compound & symmetry & functional & remark & result & experiment \\
\hline
Ga$_3$Al$_2$Sb$_5$ & R3m & vdW-DF2 & - & volume 33.4 Å³/atom & - \\
Ba$_2$YNbO$_6$ & Fm$\bar{3}$m & PBE & without LO-TO splitting & top optical phonon 777 cm-1 & highest zone-centre phonon = 806 cm⁻¹ (powder, Raman) \\